Calculations on CSi7 (R3m) with PET-OMAD-S (machine-learned potential) yield an energy of formation of 0.2 eV/atom. With MACE-MPA-0 (machine-learned potential), we obtain for Ge7S3Se4 (R3m) (R3m ordered phase, 14% dissimilar pairs) an energy relative to the R3m order with 29% unlike pairs of -0.883 meV/atom. With DFT-r2SCAN, we obtain for SnSi2Ge3 (Cc) a volume of 23 Å³/atom. Calculations on indium(III) nitride with DFT-PBEsol yield an elastic constant C44 of 47.78 GPa, a Poisson's ratio (Hill average) of 0.327, a Vickers hardness (empirical estimate) of 8.141 GPa, a longitudinal speed of sound in a polycrystal of 5.496 km/s, a transverse speed of sound in a polycrystal of 2.787 km/s and an elastic Debye temperature of 373.7 K. As measured, it has a nanoindentation hardness of 8.8 GPa (295 K, nanoindentation on the basal faces) and a Debye temperature of 660 K (calorimetric, fit over narrow temperature range, heat capacity Debye fit). As measured, InN (P63mc) has a C44 of 55 GPa (film, grazing-incidence inelastic x-ray scattering).